DFT (PBE) run on L12 Au3Pt finished: volume = 17.3 Å³ per atom
MEAM (force field) run on CuCo [P4/mmm] finished: volume = 11.6 Å³ per atom
PET-OMat-S (machine-learned potential) run on A15 PbNb3 [Pm-3n] finished: volume = 19.5 Å³ per atom; vs experiment: volume = 18.96 Å³/atom (diffraction)
DFT (PBEsol) run on Sc2AlInO6 [Cm] finished: volume = 11.5 Å³ per atom
DFT (LDA) run on VCr2Ta3C6 [P3] finished: volume = 10.3 Å³ per atom
MACE-MPA-0 (machine-learned potential) run on SnLi2N2 [P-3m1] finished: volume = 10.4 Å³ per atom
MACE-MPA-0 (machine-learned potential) run on Co2BaAs2 [I4/mmm] finished: volume = 20.2 Å³ per atom
PET-OMAD-S (machine-learned potential) run on ordered Sb2Se0.5Te2.5 [C2/m] finished: volume = 30.5 Å³ per atom